{"compound": "hafnium silicide Hf3Si2", "space_group": "P4/mbm", "system": "Pd substituting for Si, substituted fraction x = 1/12", "method": "r2SCAN", "a [Å]": 7.026, "unit-cell edge length c [Å]": 3.664, "mean dopant-site bond length (CN = 9) [Å]": 2.777, "per-atom volume change ΔV/V0 [%]": 0.811}
{"compound": "barium ruthenium indium oxide Ba2RuInO6", "space_group": "Fm-3m", "method": "r2SCAN", "remark": "not the ground state", "maximum local spin moment [Bohr magnetons]": 1.759}
{"compound": "hafnium chromium phosphide HfCrP", "space_group": "P-62m", "system": "(10-10) facet, 11.4 Å thick layer", "method": "r2SCAN", "net magnetization [μB per atom]": 0.35}
{"compound": "cerium nickel phosphide CeNi2P2", "space_group": "I4/mmm", "system": "neutral vacant Ce site, cell size N_atoms = 25", "method": "r2SCAN", "average outward displacement of the defect's nearest neighbors [Å]": -0.014, "largest displacement of a host atom [Å]": 0.030}
{"compound": "potassium tin hafnium selenide K2SnHfSe4", "space_group": "P2/m", "method": "PBEsol", "calculated gap between the highest occupied and lowest unoccupied levels [eV]": 0.000}
{"compound": "scandium vanadate", "space_group": "C2/c", "system": "Ru substituting for vanadium, substituted fraction x = 1/4", "method": "HSE06", "remark": "doubtful", "calculated largest energy gap near the Fermi level [eV]": 1.910, "measured": "undoped ScVO4 (I41/amd): optical gap = 3.49 eV (77 K, lowest band of the luminescence excitation spectrum)"}
{"compound": "YPt2Zn", "space_group": "P4/mmm", "method": "HSE06", "near-Fermi-level density of states (DOS, window half-width ≈ 0.4 eV) [states/eV per atom]": 0.191}
{"compound": "ScIn3Ti2Zn2N2", "space_group": "Fmmm", "method": "r2SCAN", "near-Fermi-level density of states (DOS, window half-width ≈ 0.4 eV) [states/eV per atom]": 0.609}
{"compound": "CaLa3Pt2", "space_group": "Pmc21", "system": "neutral La-on-Ca antisite, 24-atom cell, from the pure elements", "method": "HSE06", "remark": "doubtful: it includes the strain energy of another functional's geometry", "formation energy E_f [eV]": -0.21}
{"compound": "SnAt2", "space_group": "P63mc", "system": "sheet, 3 layers", "method": "LDA", "reciprocal of the direction-averaged inverse hole effective mass [mₑ]": 1.395}
{"compound": "Zn5S4Te", "space_group": "I-4", "system": "(100) surface, 17.4 Å film", "method": "PBEsol+D3", "electron affinity χ [eV]": 3.86}
{"compound": "intermetallic Y6Au5Sn", "space_group": "Cmmm", "system": "neutral Y self-interstitial, cell size N_atoms = 36", "method": "r²SCAN+SOC", "near-Fermi-level density of states (DOS, window half-width ≈ 0.4 eV) [states/eV per atom]": 0.606}
{"compound": "δ3-molybdenum mononitride", "system": "Re substituting for Mo (site 1 of 2), substituted fraction x = 1/16", "method": "r2SCAN", "a [Å]": 5.731, "unit-cell edge length c [Å]": 5.642, "mean dopant-site bond length (CN = 6) [Å]": 2.164, "per-atom volume change ΔV/V0 [%]": -0.137}
{"compound": "intermetallic Fe6Pt2PdNi", "space_group": "P4mm", "system": "Ru substituting for Fe (site 1 of 6), 8.33% Ru substitution", "method": "PBEsol", "remark": "doubtful", "a [Å]": 2.612, "unit-cell edge length c [Å]": 18.13, "mean dopant-site bond length (CN = 12) [Å]": 2.597, "per-atom volume change ΔV/V0 [%]": -0.747}
{"compound": "Hf3Zr2Ge3", "space_group": "P63/mcm", "method": "r2SCAN", "a [Å]": 8.008, "unit-cell edge length c [Å]": 5.563}
{"compound": "Sr2IrO3", "system": "(100) film, about 7 Å thick (on the ordered crystal's own axes), with Rh for the outermost Ir", "method": "optB88-vdW", "calculated VBM–CBM gap [eV]": 0.00}
{"compound": "PbSn2Se2Te", "space_group": "P3m1", "method": "PET-OMat-S (machine-learned potential)", "ΔEf [eV/atom]": -0.43}
{"compound": "Hg6SSe2Te3", "space_group": "P1", "system": "neutral vacant Te site (site 1 of 3), cell size N_atoms = 36", "method": "PBEsol", "calculated gap between the highest occupied and lowest unoccupied levels [eV]": 0.048}
{"compound": "intermetallic Sc3RuGa2Al3", "space_group": "P-62m", "method": "MACE-MPA-0 (machine-learned potential)", "remark": "without LO-TO splitting", "highest phonon wavenumber at q = 0 (without LO–TO splitting) [1/cm]": 313}
{"compound": "tin silicide SnSi7", "space_group": "I-42m", "system": "Sb substituting for Sn, substituted fraction x = 1/4", "method": "r2SCAN", "substitution energy [eV]": 0.55}
{"compound": "lithium tantalum oxide Li2TaO3", "space_group": "C2/m", "method": "PBEsol", "θD from the mean sound velocity [K]": 491.1}
{"compound": "scandium iridium silicide ScIr6Si4", "space_group": "P-6m2", "method": "LAK", "near-Fermi-level density of states (DOS, window half-width ≈ 0.4 eV) [states/eV per atom]": 0.302}
{"compound": "indium gallium oxide InGaO2", "space_group": "R-3m", "system": "(11-20) facet, 4.5 Å thick layer", "method": "HSE06", "electron affinity χ [eV]": 4.16}
{"compound": "A15 Mo3Ge", "space_group": "Pm-3n", "system": "Fe substituting for Mo, 1 in 24", "method": "r2SCAN", "substitution energy [eV]": 0.94}
{"compound": "Sc4HfNi5", "space_group": "P4/mmm", "method": "PBEsol", "near-Fermi-level density of states (DOS, window half-width ≈ 0.2 eV) [states/eV per atom]": 0.747, "G_VRH [GPa]": 52.59, "VRH-averaged elastic modulus E [GPa]": 138.2, "second-order elastic constant C11 [GPa]": 192.3, "second-order elastic constant C12 [GPa]": 92.08, "second-order elastic constant C13 [GPa]": 86.71}
{"compound": "intermetallic Sr8ZnBi5", "space_group": "I-4", "method": "r2SCAN", "near-Fermi-level density of states (DOS, window half-width ≈ 0.4 eV) [states/eV per atom]": 0.387}
{"compound": "LaCO", "space_group": "C2/m", "system": "(010) facet, 7.9 Å thick layer", "method": "PET-OMAD-S (machine-learned potential)", "E_surf [J m⁻²]": 0.65}
{"compound": "Sc4RuCo", "space_group": "I422", "system": "neutral Co vacancy, 24-atom cell", "method": "HSE03", "near-Fermi-level density of states (DOS, window half-width ≈ 0.4 eV) [states/eV per atom]": 0.854}
{"compound": "UPS", "space_group": "P4/nmm", "system": "N substituting for S, substituted fraction x = 1/8", "method": "MS-B86bl", "remark": "doubtful: it includes the strain energy of another functional's geometry", "substitution energy [eV]": 1.31}
{"compound": "magnesium silver indium selenide MgAgInSe3", "space_group": "Cm", "method": "LAK", "remark": "doubtful: it includes the strain energy of another functional's geometry", "ΔEf [eV/atom]": -0.86}
{"compound": "strontium titanate", "space_group": "R-3c", "system": "neutral vacant Ti site, cell size N_atoms = 40", "method": "PBEsol", "remark": "doubtful: the moment doesn't fit the electron count, so bands are partly filled on this k-mesh", "total spin magnetic moment of the cell [Bohr magnetons]": 3.333, "maximum local spin moment [Bohr magnetons]": 0.389}
{"compound": "cesium hexachloroselenate", "space_group": "Fm-3m", "system": "(110) facet, 14.5 Å thick layer", "method": "HSE06", "ionization potential (IP) [eV]": 7.21}